Compound	Space group	Case	experimental value	Theory	Remark	Atomic volume [Å³ per atom]
ordered Cd0.5Zn0.5PtF6	P-1	-	-	PET-MAD-S 1.6 (machine-learned potential)	-	13
ordered NiGe0.5Si0.5	P21/m	-	-	SevenNet-0 (machine-learned potential)	-	13
Cs4CdPb3Br12	Im-3m	-	-	PBEsol	-	39
Be15Ta6Ni8	Fm-3m	-	-	PBE	-	10
BaPbO2S	P4/mmm	at a pressure of 10 GPa	-	CHGNet 0.3.0 (machine-learned potential)	-	18
H12CuPbN2O6	P-1	-	-	r²SCAN+D3(BJ)	-	8
ordered Sr0.5Ca0.5O	P-6m2	ε_[1-100] = +2%, uniaxial	-	PBE+D3	-	16
rock-salt ZrN	Fm-3m	-	volume = 11.99 Å³/atom (diffraction)	RPBE	-	12
TaTi3Si4	Pmmm	(001) biaxial strain, ε = -0.8%	-	LDA	-	14
ordered Zr0.5Ti0.5O2	P-4m2	at a pressure of 10 GPa	-	rigid-ion Morse (force field)	-	10
Bi8Se3S	P3m1	-	-	PBE	-	31
Ga5BN4As2	P3m1	-	-	r2SCAN	-	13
Ca4PI5	I4/mmm	-	-	PET-OMAD-S+D3(BJ) (machine-learned potential)	-	36
ZrO2	Pbcn	-	ZrO2 (P21/c): volume = 11.88 Å³/atom (diffraction)	PBEsol	doubtful: it relaxed to a cell whose proportions differ from the given one's by over 8%	11
Mn2FeGe	Ama2	ε_[001] = -1.5%, uniaxial	-	SevenNet-0 (machine-learned potential)	-	12
MgZnO2	P3m1	at 7.5 GPa	-	PBE+D3	-	12